hexagonal ordered Ge0.5Si0.5C [#187] (ε_[0001] = +0.5%, uniaxial) was studied in PBE+D3(BJ), where its wavenumber of the lowest-lying optical phonon at the Brillouin zone centre (negative if imaginary) equals 48.08 cm-1, its average ε_∞ equals 9.092 and its directionally averaged long-wavelength refractive index equals 3.015.
Within PBEsol, Ti2SiGe [C2/m] (+1% biaxial strain in the (001) plane) is found to have an atomic volume of 15.1 Å3/atom.
cubic Ag2O [Pn-3m] (-0.8% biaxial strain in the (001) plane) was studied in LDA, where its atomic volume equals 17.0 Å3/atom. In experiments on unstrained Ag2O (Pn-3m), the volume is 17.50 Å³/atom (diffraction).
tetragonal Ba2SnTiO6 [#123] (under 6 GPa pressure) was studied in rev-vdW-DF2, where its theoretical band gap equals 1.88 eV.
Sr2VTeO6 [R-3m] was studied in r²SCAN, where its largest single-site spin moment (m_max) equals 2.520 Bohr magnetons.
A 2D form of GeSb2S2Te2 (both in-plane lattice constants changed by +1.6%) was studied in rVV10, where its harmonic average of the effective mass of holes over crystal directions equals 1.472 m0, its E_strain equals 3.710 meV atom⁻¹ and its mean in-plane 2D stress (positive = tensile) equals 1.718 N/m.
trigonal AgInBr2 [#164] (biaxial ε_∥ = +1.5%, (0001) plane) was studied in optB88-vdW, where its atomic volume equals 29.5 Å3/atom.
Within MEAM (force field), orthorhombic MnFe7 [#65] is found to have a compression modulus of 169 GPa.
Within revPBE, NaS [Pm-3m] (remark: doubtful: it includes the strain energy of another functional's geometry) is found to have an enthalpy of formation of -0.40 eV/atom. In experiments on NaS (P-62m), the formation enthalpy is -48.1 kcal/mol (298 K).
trigonal TiSiC2 [#156] was studied in PBE (remark: without LO-TO splitting), where its highest-frequency Γ mode without LO–TO splitting equals 835 cm-1.
tetragonal Ni6SbS2 [#107] was studied in WC, where its enthalpy of formation equals -0.22 eV/atom.
monoclinic YAlO3 [#8] was studied in PBEsol, where its atomic volume equals 12.4 Å3/atom. When YAlO3 (P63/mmc) is measured, the volume is 12.34 Å³/atom (diffraction).
Na2ThF6 [P-62m] was studied in r²SCAN, where its D_calc equals 5.560 g cm⁻³, its average nearest-neighbor distance equals 2.266 angstrom, its cell parameter a equals 5.947 angstrom, its unit-cell edge length c equals 3.822 angstrom and its average distance from the Na site to its 9 nearest neighbors equals 2.528 angstrom.
orthorhombic Eu2GaAl2Ge4 [#64] was studied in PBE+U, where its net magnetization equals 1.55 Bohr magnetons per atom.
Within HSE06, a 2D form of MoS2 is found to have an electron affinity χ of 4.19 eV.
Within PBEsol, orthorhombic Ti2W5 [#69] is found to have a mean density of states in a window of roughly ±0.2 eV centred on E_F of 0.885 states/eV per atom.
Within MACE-MPA-0 (machine-learned potential), tetragonal LaAuAl3 [#107] is found to have a wavenumber of the lowest-lying optical phonon at the Brillouin zone centre (negative if imaginary) of 70.36 cm-1.
Within PBE, rhombohedral Al2CS [#160] is found to have a wavenumber of the lowest-lying optical phonon at the Brillouin zone centre (negative if imaginary) of 147.5 cm-1 and an average ε_∞ of 7.014.
Within r²SCAN, LaTaN2O [Fmmm] (-1% uniaxial strain along [010]) is found to have an atomic volume of 13.1 Å3/atom.
monoclinic HfMoTi2O8 [#3] was studied in PET-OMat-S (machine-learned potential), where its compression modulus equals 176 GPa.
Within LDA, trigonal ScIn4GaN6 [#156] (biaxial ε_∥ = +1.5%, (0001) plane) is found to have a theoretical band gap of 0.46 eV.
rhombohedral HfTi2Nb2N5 [#160] (ε_[0001] = -1%, uniaxial) was studied in PBE (remark: doubtful), where its mean density of states in a window of roughly ±0.2 eV centred on E_F equals 0.390 states/eV per atom.
Within MACE-MPA-0 (machine-learned potential), monoclinic ordered ZnGa0.5Al1.5O4 [#8] (biaxial ε_∥ = -4.5%, (010) plane) is found to have an atomic volume of 10.0 Å3/atom.
tetragonal GeBiSbS4 [#119] was studied in PET-OMAD-S (machine-learned potential) (remark: without LO-TO splitting), where its highest-frequency Γ mode without LO–TO splitting equals 229 cm-1.
tetragonal NiAg2Cu4 [#107] (-4.5% (001) biaxial strain, out-of-plane dimension fixed) was studied in EAM (force field) (remark: doubtful: it relaxed to a cell whose proportions differ from the given one's by over 8%), where its E_strain equals 38.70 meV atom⁻¹ and its ⟨σ_∥⟩ (tension positive) equals -11.07 GPa.
tetragonal FePtCdPb [#99] was studied in SevenNet-l3i5 (machine-learned potential) (remark: without LO-TO splitting), where its highest-frequency Γ mode without LO–TO splitting equals 166 cm-1.
BeSO4 [I-4] (-3% uniaxial strain along [110]) was studied in PBE+D3(BJ), where its theoretical band gap equals 7.05 eV.
Within rSCAN, trigonal PbSnCO [#156] is found to have a theoretical band gap of 0.00 eV.
Within PBE, Ni4Ti2V2Ge7 [I4/mmm] is found to have an enthalpy of formation of -0.37 eV/atom.
fluorite ZrO2 was studied in HSE06, where its theoretical direct gap E_g,dir equals 5.395 eV. When ZrO2 (monoclinic, P21/c) is measured, the smallest direct gap is 5.3 eV (electron energy loss spectroscopy).
Ti2NbAlC2 [P3m1] (at 9 GPa) was studied in r²SCAN, where its atomic volume equals 12.4 Å3/atom.
Within PBE+D3(BJ), trigonal SnSTe [#156] (under 6 GPa pressure) is found to have a mean density of states in a window of roughly ±0.4 eV centred on E_F of 0.398 states/eV per atom.